{"compound": "tetragonal CZTS", "space_group": "I-4, No. 82", "system": "+2% uniaxial strain parallel to [001]", "method": "GGA-PBEsol", "remark": "without LO-TO splitting", "highest-frequency Γ mode without LO–TO splitting [1/cm]": 338, "expt.": "unstrained Cu2ZnSnS4 (I-4): highest zone-centre phonon 352 cm⁻¹ (single crystal, polarised Raman scattering)"}
{"compound": "GeBi2SeTe3", "space_group": "R3m", "system": "+3.6% biaxial strain in the (11-20) plane", "method": "BEEF-vdW", "remark": "without LO-TO splitting", "highest-frequency Γ mode without LO–TO splitting [1/cm]": 170}
{"compound": "orthorhombic K2Ag2TiS4", "space_group": "C222, No. 21", "method": "LDA", "remark": "without LO-TO splitting", "highest-frequency Γ mode without LO–TO splitting [1/cm]": 421}
{"compound": "trigonal Pb2SnSSe2", "space_group": "P-3m1, No. 164", "method": "GGA-PBEsol", "remark": "without LO-TO splitting", "highest-frequency Γ mode without LO–TO splitting [1/cm]": 203}